{"formula": "Pb6CdSTe6", "sg": "R3m", "case": "+1.5% biaxial strain in the (0001) plane, other dimensions held", "xc": "MACE-MPA-0 (machine-learned potential)", "remark": "without LO-TO splitting", "highest zone-center phonon [cm-1]": 200}
{"formula": "cubic AuPtCaSr", "sg": "F4̄3m", "xc": "r2SCAN meta-GGA", "lowest optical phonon at the zone centre (negative if imaginary) [cm⁻¹]": 49.53, "electron-phonon coupling constant λ": 0.364, "electrons' mean free path at 300 K [nm]": 9.934}
{"formula": "monoclinic Cu₆Pt₃NiCo₂", "sg": "C2/m", "xc": "HSE06 hybrid DFT", "density of states within about 0.4 eV of the Fermi level [states/eV per atom]": 0.299, "spin polarisation near the Fermi level [%]": -14.15, "largest spin moment on one atom [μB]": 2.023}
{"formula": "Bi2Te3-type indium(III) telluride", "sg": "R3̄m", "xc": "r2SCAN+D3(BJ)", "lattice constant a [Å]": 4.266, "lattice constant c [Å]": 29.41, "density [g/cm³]": 6.582, "mean distance to the nearest neighbour [Å]": 2.930, "shortest distance from In to its first shell of neighbours [Å]": 2.877, "longest distance from In to its first shell of neighbours [Å]": 3.145, "measured": "a = 4.27, c = 29.65 Å (tetradymite type, high-pressure phase); In2Te3 (F-43m): density 5.798 g/cm³ (X-ray)"}
{"formula": "cubic Zn₄PdNi₃As₄", "sg": "P4̄3m", "xc": "r2SCAN meta-GGA", "volume [Å³/atom]": 15.4}
{"formula": "monoclinic SnMoS₃Se", "sg": "C2/m", "xc": "DFT-LDA", "remark": "doubtful: it includes the strain energy of another functional's geometry", "formation energy [eV/atom]": -0.48}
{"formula": "tetragonal Al₈NP₇", "sg": "P4̄m2", "xc": "DFT (PBEsol)", "remark": "doubtful", "mean electronic relative permittivity": 8.617, "mean lattice thermal conductivity at 300 K [W/(m K)]": 40.73, "lattice thermal conductivity across the c axis at 300 K [W/(m K)]": 41.16, "lattice thermal conductivity along the c axis at 300 K [W/(m K)]": 39.88, "mean lattice thermal conductivity at 300 K with a single isotope of each element [W/(m K)]": 40.74, "long-wavelength refractive index (mean over directions)": 2.935}
{"formula": "Nb2MnVPt4", "sg": "Cmmm", "xc": "HSE06 hybrid DFT", "formation energy [eV/atom]": -0.74}
{"formula": "In3Au4Zn", "sg": "P4/mmm", "xc": "rSCAN", "remark": "doubtful: it includes the strain energy of another functional's geometry", "formation energy [eV/atom]": -0.12}
{"formula": "tetragonal Al₃CuRu₂", "sg": "P4/mmm", "xc": "OFR2", "volume [Å³/atom]": 13.1}
{"formula": "cubic AlCoIrTi", "sg": "F4̄3m", "case": "pressurized to 8 GPa", "xc": "MS-PBEl", "magnetic moment [μB/atom]": 0.25}
{"formula": "hexagonal Sb2Te", "sg": "P-3m1", "case": "+1.6% uniaxial strain along [1-100]", "xc": "DFT-LDA", "volume [Å³/atom]": 30.4}
{"formula": "tetragonal Pd₂NiTi", "sg": "P4/mmm", "case": "pressurized to 9 GPa", "xc": "r2SCAN meta-GGA", "remark": "without LO-TO splitting", "highest zone-center phonon [cm-1]": 252}
{"formula": "MgZnO2", "sg": "Pmmn", "xc": "DFT (PBEsol)", "volume [Å³/atom]": 9.5}
{"formula": "monoclinic CdK₂Br₂Cl₂", "sg": "C2/m", "xc": "DFT (PBEsol)", "volume [Å³/atom]": 29.8}
{"formula": "RuGe2", "sg": "C2/m", "case": "+1% uniaxial strain along [100]", "xc": "mBEEF", "volume [Å³/atom]": 15.3}
{"formula": "orthorhombic Ti₂Ba₃O₇", "sg": "Fmm2", "case": "uniaxial strain ∥ [010]: -2.25%, transverse dimensions constant", "xc": "SevenNet-0 (machine-learned potential)", "energy relative to the unstrained cell [meV/atom]": 4.583, "uniaxial stress, positive in tension [GPa]": -4.631}
{"formula": "tetragonal HgNa₂Se₂", "sg": "I4/mmm", "case": "under biaxial strain of +1.6% in the (001) plane, other dimensions fixed", "xc": "DFT (PBEsol)", "static dielectric constant": 8.2}
{"formula": "rock-salt magnesium oxide", "xc": "r2SCAN+D3(BJ)", "remark": "without LO-TO splitting", "highest zone-center phonon [cm-1]": 413, "measured": "highest zone-centre phonon 401 cm⁻¹ (rocksalt, powder, IR absorption)"}
{"formula": "tetragonal InCs₂Cl₅", "sg": "I4mm", "xc": "HSE06 hybrid DFT", "remark": "doubtful: it includes the strain energy of another functional's geometry", "formation energy [eV/atom]": -1.74}
{"formula": "tetragonal TlZnSr₄", "sg": "P4/mmm", "xc": "HSE12s", "volume [Å³/atom]": 40.5}
{"formula": "trigonal In₂MoZr₃C₂", "sg": "P3m1", "xc": "HSE06 hybrid DFT", "density of states within about 0.2 eV of the Fermi level [states/eV per atom]": 0.300}
{"formula": "monoclinic CdMgTeS", "sg": "Pm", "xc": "r2SCAN meta-GGA", "calculated smallest direct gap [eV]": 1.533}
{"formula": "cubic SnFeRuZr", "sg": "F4̄3m", "case": "uniaxial strain ∥ [110]: +2.4%, transverse dimensions constant", "xc": "r2SCAN+rVV10", "energy relative to the unstrained cell [meV/atom]": 9.435, "uniaxial stress, positive in tension [GPa]": 7.783}